Computed values

Task: estimate the vdW-DF-cx result for Zn9Al2Ga in P-1 (remark: doubtful: it relaxed to a cell whose proportions differ from the given one's by over 8%).
Answer: atomic volume 14.7 Å^3/atom

Task: estimate the optB88-vdW result for Ti2PtPd in Cmmm.
Answer: atomic volume 15.5 Å^3/atom

Task: estimate the r2SCAN+SOC result for CaPtZn2 in P4/mmm.
Answer: atomic volume 17.9 Å^3/atom

Q: What does r2SCAN+D3(BJ) give for HfTiSi2C4 in P3m1?
A: The atomic volume is 12.2 Å^3/atom.

Q: What does PET-OMat-S (machine-learned potential) give for D019 Ni3In (uniaxial strain ε = -2.4% along [1-100])?
A: The atomic volume is 12.9 Å^3/atom.

Q: What does HSE06 give for HfNb2TiC4 in P2/m?
A: The atomic volume is 11.1 Å^3/atom.

Task: estimate the HSE06 result for AlB2-type calcium disilicide in P6/mmm.
Answer: atomic volume 20.3 Å^3/atom
When CaSi2 (P-3m1) is measured, the volume is 22.25 Å³/atom (diffraction).

Q: What does r2SCAN+SOC give for Zr4RuAlC2 in P-6m2?
A: The atomic volume is 16.5 Å^3/atom.

Task: estimate the LAK result for ZrAuZn2 in P4/mmm.
Answer: atomic volume 18.2 Å^3/atom

Q: What does r2SCAN give for KRhO2 in P-3m1?
A: The atomic volume is 12.9 Å^3/atom.

Task: estimate the PBEsol result for Au2CdGeS3Te in Cm.
Answer: atomic volume 23.6 Å^3/atom

Task: estimate the r2SCAN result for AlYO3 in R-3.
Answer: atomic volume 11.3 Å^3/atom
When AlYO3 (P63/mmc) is measured, the volume is 12.34 Å³/atom (diffraction).

Task: estimate the r2SCAN result for In3AlSb4 in P-4m2.
Answer: atomic volume 33.6 Å^3/atom

Task: estimate the PBEsol result for Ti2Pd2GeSi in R3m (biaxial ε∥ = +1.2%, (0001) plane).
Answer: atomic volume 16.9 Å^3/atom

Task: estimate the LDA result for cubic diamond (carbon).
Answer: atomic volume 5.5 Å^3/atom
When it is measured, the volume is 5.67 Å³/atom (313 K, diffraction).

Q: What does Stillinger-Weber (force field) give for HgCd4SeTe4 in R3m (biaxial ε∥ = +1.5%, (0001) plane)?
A: The atomic volume is 33.2 Å^3/atom.

Task: estimate the SevenNet-l3i5 (machine-learned potential) result for TiW5 in P-3m1.
Answer: atomic volume 16.1 Å^3/atom

Q: What does r2SCAN-L give for ZrTaW2Ge2 in P4mm?
A: The atomic volume is 17.1 Å^3/atom.

Task: estimate the r2SCAN result for MgAu4Sn in F-43m.
Answer: atomic volume 19.8 Å^3/atom

Task: estimate the PBEsol result for Al2TeS2 in Cc.
Answer: atomic volume 23.9 Å^3/atom

Q: What does PBEsol give for NiAlSb in F-43m?
A: The atomic volume is 17.2 Å^3/atom.

Q: What does r2SCAN give for BaAl2Te4 in I422?
A: The atomic volume is 36.1 Å^3/atom.
In experiments on BaAl2Te4 (P4/nbm), the volume is 34.77 Å³/atom (diffraction).

Task: estimate the BEEF-vdW result for Mg3Pd4Al2 in P-3m1.
Answer: atomic volume 16.1 Å^3/atom

Q: What does SevenNet-0 (machine-learned potential) give for Pd3Ni3GeSi2 in P-6?
A: The atomic volume is 13.1 Å^3/atom.

Q: What does SG4 give for MgHg3S2Te2 in Pm?
A: The atomic volume is 29.2 Å^3/atom.

Task: estimate the r2SCANh+SOC result for Hf2CN4 in P-3m1.
Answer: atomic volume 12.2 Å^3/atom

Q: What does r2SCAN give for HfTi3Ru2Pt2Sb4 in C2?
A: The atomic volume is 19.8 Å^3/atom.

Task: estimate the optB88-vdW result for WCoRu in Imm2.
Answer: atomic volume 13.5 Å^3/atom

Task: estimate the vdW-DF-cx result for LuZrZnCd in I4/mmm.
Answer: atomic volume 20.7 Å^3/atom

Q: What does BLYP give for Ti3WAl2 in P4/mmm?
A: The atomic volume is 16.8 Å^3/atom.

Q: What does PBEsol give for Sr2SF2 in I4/mmm?
A: The atomic volume is 19.0 Å^3/atom.

Task: estimate the r2SCAN result for K2SnTeO6 in R3.
Answer: atomic volume 15.5 Å^3/atom